With GLLB-SC, we obtain for a two-dimensional crystal of AlBN2 a calculated direct gap Eg,dir of 6.535 eV. Calculations on Al4HfTiO10 (space group #38) (+2.4% equibiaxial strain in (001)) with PBEsol yield a direction-averaged hole mass mh (harmonic mean) of 1.134 mₑ, a strain energy Es of 13.01 meV atom⁻¹ and an average in-plane stress (σxx + σyy)/2 (tensile > 0) of 8.253 GPa. With PBEsol, we obtain for Zr2CN (space group #123) (+2.25% strain along the [100] axis, no transverse cell relaxation) a lowest ω_opt(Γ) (< 0 if imaginary) of 208.1 cm^-1. With PBEsol, we obtain for HfZrGeSiO8 (space group #82) a Hill shear modulus of 98.20 GPa, an E_VRH of 258.8 GPa, an elastic stiffness constant C11 of 422.6 GPa, an elastic stiffness constant C12 of 191.4 GPa and an elastic stiffness constant C13 of 147.0 GPa. Calculations on Sc4AlGaN6 (space group #129) (under biaxial strain of +1.5% in the (100) plane, other dimensions fixed) with PET-OMAD-S (machine-learned potential) yield a strain energy Es of 7.373 meV atom⁻¹ and an average in-plane stress (σxx + σyy)/2 (tensile > 0) of 7.266 GPa. With PBE, we obtain for AlSb (aluminum antimonide) (space group #59) (-1.6% equibiaxial strain in (100)) a mean atomic volume of 23.4 Å3/atom. Measurements on unstrained AlSb (F-43m) find a volume of 28.86 Å³/atom (diffraction). With LAK, we obtain for InBN2 (space group #115) an electron effective mass m* of 0.19 mₑ. With PBE, we obtain for InGaZnO4 (space group R3m) a formation energy of -1.64 eV atom⁻¹.